Calculated properties

Within DFT (r2SCAN), Cl1 Mn1 O2 Sb1 (space group P21/c) is found to have a crystal density of 4.66 g cm⁻³, a ΔE vs. competing phases of 18 meV atom⁻¹ and a crystal binding energy relative to isolated atoms of 4.14 eV atom⁻¹.
Within r2SCAN+U, Fe2(TeO3)3 (space group P63/m) is found to have a formation energy from the elements of -1.33 eV atom⁻¹.
La2Se2S (space group Pnma) was studied in hybrid DFT (HSE06), where its calculated energy gap equals 1.29 eV.
Within DFT-PBE, barium nickel trioxide (space group Pnma) (spin polarization neglected) is found to have a formation energy from the elements of -1.69 eV atom⁻¹.
Within hybrid DFT (HSE06), B2 Bi1 Lu1 O6 (space group P21/m) is found to have a calculated energy gap of 4.93 eV.
B1 C2 Sc2 (space group I4/mmm) was studied in DFT-PBE, where its volume equals 11.9 Å3/atom.
Within DFT-PBE, germanium (space group I4/mcm) is found to have a volume of 19.5 Å3/atom. In the lab, Ge (Fd-3m) shows a volume of 22.64 Å³/atom (298 K, diffraction).
Within optB86b-vdW, Br1 Nb1 S1 (space group R3m) is found to have a volume of 22.2 Å3/atom.
Within r2SCAN+U, Sr2MnO4 (space group I4/mmm) is found to have a magnetic moment per atom of 0.00 μB/atom.
Within r2SCAN+U, As1 Ni3 O6 (space group P-1) is found to have a volume of 10.4 Å3/atom.
Within r2SCAN+rVV10, AgTe2Br (space group P21/c) is found to have a magnetic moment per atom of 0.00 μB/atom.
Li2MnIn (space group Fm-3m) was studied in DFT (r2SCAN), where its magnetic moment per atom equals 1.04 μB/atom.
Fe1 Mn1 O6 Y2 (space group P21/c) was studied in a study of an altermagnet's splitting in HSE06 (with r2SCAN+U's k-mesh correction) (remark: from a coarse k-mesh), where its mean AM spin splitting at the HSE06 level equals 0.127 eV.
Within DFT-PBE, titanium disulphide (space group Pnma) is found to have a crystal density of 3.88 g cm⁻³, a ΔE vs. competing phases of 285 meV atom⁻¹, a crystal binding energy relative to isolated atoms of 4.82 eV atom⁻¹ and a Fermi-level density of states of 0.09 per eV per atom. Experiment gives TiS2 (CdI2 type, P-3m1) a cohesive energy of 326.2 kcal/mol. Experiment gives TiS2 (hexagonal, P-3m1) a density of 3.22 g/cm³.
Within DFT (r2SCAN), EuTiNb2N4 (space group P-3m1) is found to have a volume of 11.3 Å3/atom.
Fe1 I6 Sb1 Tl1 (space group P-1) was studied in r2SCAN+rVV10, where its formation energy from the elements equals -0.38 eV atom⁻¹.
Within DFT (r2SCAN), cadmium pyrosulfate (space group P21/c) is found to have a calculated minimum direct band gap of 4.91 eV.
Within DFT (r2SCAN), lead difluoride (space group P4/nmm) is found to have a crystal density of 8.71 g cm⁻³ and a crystal binding energy relative to isolated atoms of 4.05 eV atom⁻¹. In experiments on PbF2 (phase not stated), the density is 8.24 g/cm³ (293 K, one of two values) and the cohesive energy is 244.2 kcal/mol, or 3.53 eV per atom.
orthorhombic dichromium boride was studied in DFT (r2SCAN), where its formation energy from the elements equals -0.22 eV atom⁻¹.
Within DFT-PBE, Sc6Co2Sn (space group Immm) is found to have a formation energy from the elements of -0.40 eV atom⁻¹.
Within hybrid DFT (HSE06), Ac1 K1 S2 (space group P63/mmc) is found to have a volume of 31.4 Å3/atom.
Within DFT (r2SCAN), Ir1 P1 Ti1 (space group F-43m) is found to have a crystal density of 9.37 g cm⁻³, a ΔE vs. competing phases of 71 meV atom⁻¹ and a crystal binding energy relative to isolated atoms of 6.13 eV atom⁻¹.
Fe2OCl4·4H2O (space group P-42m) was studied in r2SCAN+rVV10, where its crystal density equals 1.99 g cm⁻³, its ΔE vs. competing phases equals 26 meV atom⁻¹ and its crystal binding energy relative to isolated atoms equals 3.66 eV atom⁻¹.
Within DFT-PBE, K2 Na1 Sb1 (space group P6/mmm) is found to have a volume of 51.4 Å3/atom.